DFT results

* Cu (space group Fm-3m): AM05 atomic volume 11.3 Å3/atom [experiment: volume = 11.81 Å³/atom (diffraction)]
* HfSiC2 (space group R3m): GGA-PBE calculated smallest valence-to-conduction band gap at the same k-point 1.005 eV
* Sb2Te3, sheet, +1.5% biaxial strain in its plane: PBEsol+D3(BJ) ionisation energy 5.05 eV
* TaNbO5 (space group No. 6): LDA (remark: doubtful) hole effective mass m_h* harmonically averaged over directions 2.138 m_0
* chalcopyrite CuGaTe2 (space group I-42d): GGA-PBE a-axis lattice constant 6.094 Å, lattice constant c 12.17 Å, mass density 5.708 g/cm^3, average nearest-neighbor distance 2.615 Å, shortest bond length from Ga to its first coordination sphere 2.685 Å, first-shell Ga bond distance (max.) 2.685 Å [experiment: a = 6.013, c = 11.92 Å (chalcopyrite), density = 5.99 g/cm³ (chalcopyrite)]
* 2H-silicon carbide (space group No. 186): MS2 (remark: doubtful: it includes the strain energy of another functional's geometry) enthalpy of formation -0.27 eV/atom [experiment: SiC (phase not stated): formation enthalpy = -15 kcal/mol, or -0.325 eV/atom (298 K)]
* β-cristobalite silica (space group No. 122), -0.5% biaxial strain in the (001) plane: HSE06@PBE calculated smallest valence-to-conduction band gap at the same k-point 7.566 eV [experiment: unstrained SiO2 (P42/mnm): optical gap = 8.75 eV (single crystal, 290 K, optical absorption threshold)]
* ordered Ge0.75Si0.25 (space group No. 187), -2% uniaxial strain along [0001]: r²SCAN a-axis lattice constant 3.960 Å, lattice constant c 12.79 Å, mass density 4.705 g/cm^3, average nearest-neighbor distance 2.400 Å, shortest bond length from Si to its first coordination sphere 2.339 Å, first-shell Si bond distance (max.) 2.410 Å
* Al3P2As (space group No. 44), +2.4% biaxial strain in the (001) plane, other dimensions held: GFN1-xTB (tight binding) E_strain 11.07 meV per atom, ⟨σ_∥⟩ (tension positive) 3.220 GPa
* La4MgOS6 (space group No. 186), +3% uniaxial strain along [0001]: r²SCAN atomic volume 22.8 Å3/atom
* gamma-triphosphorus pentanitride, at 6 GPa: rev-vdW-DF2 atomic volume 9.0 Å3/atom [experiment: P3N5 (Imm2) at ambient pressure: volume = 9.25 Å³/atom (diffraction)]
* Ag3Cu3Sn2 (space group No. 25): GGA-PBEsol atomic volume 16.1 Å3/atom
* W2Mn3Si (space group P63/mmc), spins ferromagnetic: GGA-PBEsol magnetization M 0.64 μB per atom
* cobalt(II) selenide (space group No. 194), +0.5% uniaxial strain along [0001]: GGA-PBEsol a-axis lattice constant 3.550 Å, lattice constant c 5.140 Å, mass density 8.166 g/cm^3, average nearest-neighbor distance 2.419 Å, shortest bond length from Co to its first coordination sphere 2.419 Å, first-shell Co bond distance (max.) 2.570 Å [experiment: unstrained CoSe (NiAs type, P63/mmc): a = 3.61, c = 5.28 Å (composition may deviate from nominal); unstrained CoSe (P63/mmc): density = 7.65 g/cm³ (288 to 298 K)]
* Hf2TiO6 (space group No. 71): rSCAN calculated smallest valence-to-conduction band gap at the same k-point 2.065 eV
* LaLuAl2O6 (space group No. 146), +0.5% biaxial strain in the (0001) plane: GGA-PBE relative change in the (0001) interplanar spacing -0.257 %
* ScInN2 (space group R-3m): GGA-PBEsol bulk elastic modulus 191 GPa
* ST12 carbon: MS2 calculated smallest valence-to-conduction band gap at the same k-point 6.206 eV [experiment: C (diamond, Fd-3m): smallest direct gap = 7.3 eV (298 K)]
* LaPtSn (space group P-62m): rSCAN atomic volume 23.9 Å3/atom [experiment: LaPtSn (Pnma): volume = 23.63 Å³/atom (diffraction)]
* ScIn2AlO6 (space group No. 146): SevenNet-l3i5+D3(BJ) (machine-learned potential) enthalpy of formation -2.46 eV/atom
* MgCdW2O8 (space group No. 3), +3.6% uniaxial strain along [001]: HSE06@PBE calculated band gap 4.84 eV
* HfTa3Si4 (space group No. 51): LDA a-axis lattice constant 3.549 Å, cell length b 7.530 Å, lattice constant c 9.347 Å, mass density 11.08 g/cm^3, average nearest-neighbor distance 2.583 Å, shortest bond length from Hf to its first coordination sphere 2.627 Å
* RbKNb2O6 (space group No. 123), -1.6% uniaxial strain along [001]: TPSS electron effective mass m* 0.39 m_0
* Hf2As2S (space group P-3m1): GGA-PBE calculated smallest valence-to-conduction band gap at the same k-point 0.784 eV
* cristobalite-type boron phosphate (space group No. 82), +2.25% biaxial strain in the (001) plane, other dimensions held: HSE06@PBE calculated band gap 9.38 eV
* RuPdZn2 (space group No. 25), +0.5% biaxial strain in the (010) plane: LDA mean density of states in a window of roughly ±0.2 eV centred on E_F 0.720 states/eV per atom, mean carrier speed at the Fermi energy 3.614 10⁵ m/s, E_strain 0.508 meV per atom, ⟨σ_∥⟩ (tension positive) 1.391 GPa
* Ga3Al3P5As (space group No. 25), +1% uniaxial strain along [100]: PBE+D3(BJ) (remark: doubtful) electron effective mass m* 0.18 m_0
* CsRbGe2Cl6 (space group No. 123): GGA-PBE hole effective mass m_h* harmonically averaged over directions 0.068 m_0
* GaBPSb (space group No. 156), -0.8% biaxial strain in the (10-10) plane: PET-MAD-S 1.6 (machine-learned potential) (remark: without LO-TO splitting) highest-frequency Γ mode without LO–TO splitting 686 cm-1
* WSSe (space group No. 160): LDA C33 61.69 GPa, C44 26.79 GPa, ν_H 0.199
* TaNb2C3 (space group No. 155): GGA-PBEsol (remark: without LO-TO splitting) highest-frequency Γ mode without LO–TO splitting 524 cm-1
* Mg2Cd3Te5 (space group R3m), -1% uniaxial strain along [0001]: r²SCAN calculated band gap 1.68 eV [experiment: Cd0.6Mg0.4Te (alloy, F-43m): band gap = 2.35 eV (film, 5 K)]